cubic Laves phase NdMg2: theory against experiment

Volume: lab: 27.16 Å³/atom (diffraction); 27.08 Å³/atom (diffraction) | calculated: r2SCAN 27.25 Å³/atom; PBE 27.25 Å³/atom